ScLiCs2F6 (Fm-3m) was studied in DFT (r2SCAN), where its calculated energy band gap equals 7.41 eV.
Ag7Mg (Fm-3m) was studied in revTPSS, where its calculated energy band gap equals 0.00 eV.
WMo3Te8 (R3m) was studied in r2SCAN+rVV10, where its calculated energy band gap equals 0.96 eV.
Al5Ni4Mn7 (P-43m) was studied in DFT (r2SCAN), where its calculated energy band gap equals 0.00 eV.
Within hybrid DFT (HSE06), ErCl3 (Fddd) (remark: 4f levels left out) is found to have a calculated energy band gap of 6.10 eV.
Within hybrid DFT (HSE06), SrZnSbH (R-3m) is found to have a calculated energy band gap of 0.90 eV.
Na4SrBi2 (I41/amd) was studied in G0W0 with spin-orbit coupling, where its calculated energy band gap equals 0.77 eV.
Within hybrid DFT (HSE06), Zn3Li2O4 (I-43m) is found to have a calculated energy band gap of 3.26 eV.
Within HSE06+D3, gallium selenide (I4/mcm) is found to have a calculated energy band gap of 0.50 eV. Experiment gives GaSe (layered) a band gap of 2.05 eV.
Within r2SCAN+rVV10, KVMoO6 (R3m) is found to have a calculated energy band gap of 2.19 eV.
Within r2SCANh, Rb4NaLu3Ta2O12 (P2) is found to have a calculated energy band gap of 5.01 eV.
Within DFT (r2SCAN), AlNa2K3Ge2S8 (P1) is found to have a calculated energy band gap of 3.09 eV.
K4Hf2O2F10 (C2/m) was studied in hybrid DFT (HSE06), where its calculated energy band gap equals 6.22 eV.
TaO2 (C2/m) was studied in r2SCAN+rVV10, where its calculated energy band gap equals 0.13 eV. In the lab, TaO2 (P42/mnm) shows a band gap of 0.3 eV (film, spectroscopic ellipsometry).
Ga13TlTe20 (R3) was studied in hybrid DFT (HSE06), where its calculated energy band gap equals 1.17 eV.
Within hybrid DFT (HSE06), La2ZnO4 (Pnma) is found to have a calculated energy band gap of 4.36 eV.